Simulation summary

NaLiNi2I2O12 [P2] / r2SCAN+U+rVV10, without spin-orbit coupling, at 300 K / conduction-band density of states effective mass: 5.55 m₀ / density of states effective mass of holes m_dh: 6.42 m₀
Cd3TeS2 [Fdd2] / a calculation of effective masses (r2SCAN on HSE06's structure, without spin-orbit coupling) / conduction-band density of states effective mass: 0.13 m₀ / density of states effective mass of holes m_dh: 0.96 m₀ / avg. m_h*: 0.89 m₀ / minimum CB to CB+1 separation ΔE_min around the CBM: 1.62 eV / lightest principal electron mass: 0.13 m₀ / electron effective mass in the heaviest direction: 0.14 m₀
MgIn2GeN4 [I-42m] / DFT-r2SCAN / conduction-band density of states effective mass: 0.14 m₀ / density of states effective mass of holes m_dh: 2.13 m₀ / minimum CB to CB+1 separation ΔE_min around the CBM: 2.73 eV / lightest principal electron mass: 0.14 m₀ / electron effective mass in the heaviest direction: 0.17 m₀ / energy separation between the CBM and the opposite-spin conduction band edge: 0.00 eV
Mg2HgZnS4 [I-42m] / DFT-r2SCAN / conduction-band density of states effective mass: 0.23 m₀ / density of states effective mass of holes m_dh: 2.26 m₀ / minimum CB to CB+1 separation ΔE_min around the CBM: 1.81 eV / lightest principal electron mass: 0.22 m₀ / electron effective mass in the heaviest direction: 0.28 m₀ / energy separation between the CBM and the opposite-spin conduction band edge: 0.00 eV
NaScP2S6 [Fdd2] / DFT-r2SCAN / conduction-band density of states effective mass: 4.44 m₀ / density of states effective mass of holes m_dh: 11.07 m₀ / minimum CB to CB+1 separation ΔE_min around the CBM: 0.00 eV / lightest principal electron mass: 1.63 m₀ / electron effective mass in the heaviest direction: 17.56 m₀ / energy separation between the CBM and the opposite-spin conduction band edge: 0.00 eV
BiScS3 [Pnma] / r2SCAN+rVV10, without spin-orbit coupling, at 300 K / conduction-band density of states effective mass: 0.44 m₀ / density of states effective mass of holes m_dh: 2.25 m₀
thortveitite-type Cd2As2O7 [C2/m] / r2SCAN+rVV10 / conduction-band density of states effective mass: 0.30 m₀ / density of states effective mass of holes m_dh: 2.74 m₀ / minimum CB to CB+1 separation ΔE_min around the CBM: 4.31 eV / lightest principal electron mass: 0.30 m₀ / electron effective mass in the heaviest direction: 0.32 m₀ / energy separation between the CBM and the opposite-spin conduction band edge: 0.00 eV
CaCdSe2 [P-4m2] / r2SCAN+rVV10, without spin-orbit coupling, at 300 K / conduction-band density of states effective mass: 0.22 m₀ / density of states effective mass of holes m_dh: 5.36 m₀
Zn2SnS4 [I-42m] / a calculation of effective masses (r2SCAN on HSE06's structure, without spin-orbit coupling) / conduction-band density of states effective mass: 0.28 m₀ / density of states effective mass of holes m_dh: 1.59 m₀ / avg. m_h*: 1.02 m₀ / minimum CB to CB+1 separation ΔE_min around the CBM: 1.33 eV / lightest principal electron mass: 0.28 m₀ / electron effective mass in the heaviest direction: 0.32 m₀
K2AsP2 [Fddd] / DFT-r2SCAN / conduction-band density of states effective mass: 2.46 m₀ / density of states effective mass of holes m_dh: 3.61 m₀ / r2SCAN-calculated average m_h*: 2.67 m₀ / minimum CB to CB+1 separation ΔE_min around the CBM: 0.00 eV / lightest principal electron mass: 0.52 m₀ / electron effective mass in the heaviest direction: 6.10 m₀
Be2GeSiN4 [I-4] / r2SCAN+rVV10 / conduction-band density of states effective mass: 0.64 m₀ / density of states effective mass of holes m_dh: 2.66 m₀ / minimum CB to CB+1 separation ΔE_min around the CBM: 0.00 eV / lightest principal electron mass: 0.31 m₀ / electron effective mass in the heaviest direction: 0.45 m₀ / energy separation between the CBM and the opposite-spin conduction band edge: 0.00 eV
InGa2AlO6 [Cm] / DFT-r2SCAN / conduction-band density of states effective mass: 0.29 m₀ / density of states effective mass of holes m_dh: 5.27 m₀ / minimum CB to CB+1 separation ΔE_min around the CBM: 3.28 eV / lightest principal electron mass: 0.27 m₀ / electron effective mass in the heaviest direction: 0.30 m₀ / energy separation between the CBM and the opposite-spin conduction band edge: 0.00 eV
InAl2As3 [Cc] / r2SCAN, without spin-orbit coupling, at 300 K / conduction-band density of states effective mass: 0.11 m₀ / density of states effective mass of holes m_dh: 1.39 m₀
K6Si2O7 [P2_1/c] / r2SCAN+rVV10 / conduction-band density of states effective mass: 0.49 m₀ / density of states effective mass of holes m_dh: 11.18 m₀ / minimum CB to CB+1 separation ΔE_min around the CBM: 1.54 eV / lightest principal electron mass: 0.47 m₀ / electron effective mass in the heaviest direction: 0.51 m₀ / energy separation between the CBM and the opposite-spin conduction band edge: 0.00 eV
BiO2 [C2/c] / DFT-r2SCAN / conduction-band density of states effective mass: 1.34 m₀ / density of states effective mass of holes m_dh: 8.15 m₀ / minimum CB to CB+1 separation ΔE_min around the CBM: 1.26 eV / lightest principal electron mass: 0.53 m₀ / electron effective mass in the heaviest direction: 1.46 m₀ / energy separation between the CBM and the opposite-spin conduction band edge: 0.00 eV
TlGaF6 [R-3] / r2SCAN+rVV10 / conduction-band density of states effective mass: 0.56 m₀ / density of states effective mass of holes m_dh: 10.47 m₀ / lightest principal electron mass: 0.53 m₀ / electron effective mass in the heaviest direction: 0.60 m₀ / energy separation between the CBM and the opposite-spin conduction band edge: 0.00 eV / smallest separation ΔE_min to the next band for near-edge hole states: 0.04 eV
elpasolite Cs2AgScBr6 / r2SCAN, without spin-orbit coupling, at 300 K / conduction-band density of states effective mass: 16.16 m₀ / density of states effective mass of holes m_dh: 6.91 m₀
Ag2ZnSiO4 [Pc] / DFT-r2SCAN / conduction-band density of states effective mass: 0.35 m₀ / density of states effective mass of holes m_dh: 12.73 m₀ / minimum CB to CB+1 separation ΔE_min around the CBM: 3.27 eV / lightest principal electron mass: 0.31 m₀ / electron effective mass in the heaviest direction: 0.42 m₀ / energy separation between the CBM and the opposite-spin conduction band edge: 0.00 eV
Li2CN2 [I4/mmm] / r2SCAN+rVV10, without spin-orbit coupling, at 300 K / conduction-band density of states effective mass: 0.89 m₀ / density of states effective mass of holes m_dh: 2.80 m₀
β-SnB4O7 / a calculation of effective masses (r2SCAN on HSE06's structure, without spin-orbit coupling) / conduction-band density of states effective mass: 0.66 m₀ / density of states effective mass of holes m_dh: 1.75 m₀ / avg. m_h*: 1.80 m₀ / minimum CB to CB+1 separation ΔE_min around the CBM: 0.82 eV / lightest principal electron mass: 0.63 m₀ / electron effective mass in the heaviest direction: 0.74 m₀
Cd2SnO4 [Pbam] / a calculation of effective masses (r2SCAN on HSE06's structure, without spin-orbit coupling) / conduction-band density of states effective mass: 0.18 m₀ / density of states effective mass of holes m_dh: 8.16 m₀ / avg. m_h*: 2.96 m₀ / minimum CB to CB+1 separation ΔE_min around the CBM: 2.93 eV / lightest principal electron mass: 0.18 m₀ / electron effective mass in the heaviest direction: 0.20 m₀ [expt.: Cd2SnO4 (Fd-3m): electron mass = 0.22 m_e (film, method of four coefficients)]
CsInP2S7 [C2] / a calculation of effective masses (r2SCAN on HSE06's structure, without spin-orbit coupling) / conduction-band density of states effective mass: 3.82 m₀ / density of states effective mass of holes m_dh: 2.83 m₀ / avg. m_h*: 2.33 m₀ / minimum CB to CB+1 separation ΔE_min around the CBM: 0.56 eV / lightest principal electron mass: 0.97 m₀ / electron effective mass in the heaviest direction: 14.49 m₀
LaAsO3 [P2_1/m] / r2SCAN+rVV10 / conduction-band density of states effective mass: 1.92 m₀ / density of states effective mass of holes m_dh: 2.58 m₀ / minimum CB to CB+1 separation ΔE_min around the CBM: 0.78 eV / lightest principal electron mass: 0.98 m₀ / electron effective mass in the heaviest direction: 2.02 m₀ / energy separation between the CBM and the opposite-spin conduction band edge: 0.00 eV
ilmenite-type KSbO3 / DFT-r2SCAN / conduction-band density of states effective mass: 0.48 m₀ / density of states effective mass of holes m_dh: 22.64 m₀ / minimum CB to CB+1 separation ΔE_min around the CBM: 2.77 eV / lightest principal electron mass: 0.40 m₀ / electron effective mass in the heaviest direction: 0.76 m₀ / energy separation between the CBM and the opposite-spin conduction band edge: 0.00 eV
wurtzite-derived ZnSiN2 / DFT-r2SCAN / conduction-band density of states effective mass: 0.34 m₀ / density of states effective mass of holes m_dh: 4.13 m₀ / minimum CB to CB+1 separation ΔE_min around the CBM: 2.01 eV / lightest principal electron mass: 0.33 m₀ / electron effective mass in the heaviest direction: 0.38 m₀ / energy separation between the CBM and the opposite-spin conduction band edge: 0.00 eV
Cd3BeSe4 [I-42m] / r2SCAN+rVV10, without spin-orbit coupling, at 300 K / conduction-band density of states effective mass: 0.14 m₀ / density of states effective mass of holes m_dh: 1.38 m₀
BiIn8Ga16Al7O48 [C2] / r2SCAN, without spin-orbit coupling, at 300 K / conduction-band density of states effective mass: 0.38 m₀ / density of states effective mass of holes m_dh: 7.51 m₀
Ag2BeSiO4 [Pca2_1] / a calculation of effective masses (r2SCAN on HSE06's structure, without spin-orbit coupling) / conduction-band density of states effective mass: 0.46 m₀ / density of states effective mass of holes m_dh: 2.77 m₀ / avg. m_h*: 3.08 m₀ / minimum CB to CB+1 separation ΔE_min around the CBM: 0.67 eV / lightest principal electron mass: 0.44 m₀ / electron effective mass in the heaviest direction: 0.49 m₀
Ba2ZnSi2O7 [C2/c] / r2SCAN+rVV10 / conduction-band density of states effective mass: 0.43 m₀ / density of states effective mass of holes m_dh: 4.24 m₀ / minimum CB to CB+1 separation ΔE_min around the CBM: 0.93 eV / lightest principal electron mass: 0.43 m₀ / electron effective mass in the heaviest direction: 0.45 m₀ / energy separation between the CBM and the opposite-spin conduction band edge: 0.00 eV
Li2CdSiO4 [Pmn21] / a calculation of effective masses (r2SCAN on HSE06's structure, without spin-orbit coupling) / conduction-band density of states effective mass: 0.44 m₀ / density of states effective mass of holes m_dh: 7.09 m₀ / avg. m_h*: 2.77 m₀ / minimum CB to CB+1 separation ΔE_min around the CBM: 2.24 eV / lightest principal electron mass: 0.38 m₀ / electron effective mass in the heaviest direction: 0.51 m₀
Y3BiS6 [P2_1/m] / r2SCAN+rVV10, without spin-orbit coupling, at 300 K / conduction-band density of states effective mass: 2.24 m₀ / density of states effective mass of holes m_dh: 1.92 m₀
Rb2AgBiF6 [Fm-3m] / DFT-r2SCAN / conduction-band density of states effective mass: 1.97 m₀ / density of states effective mass of holes m_dh: 2.26 m₀ / r2SCAN-calculated average m_h*: 0.93 m₀ / minimum CB to CB+1 separation ΔE_min around the CBM: 1.49 eV / lightest principal electron mass: 0.76 m₀ / electron effective mass in the heaviest direction: 0.76 m₀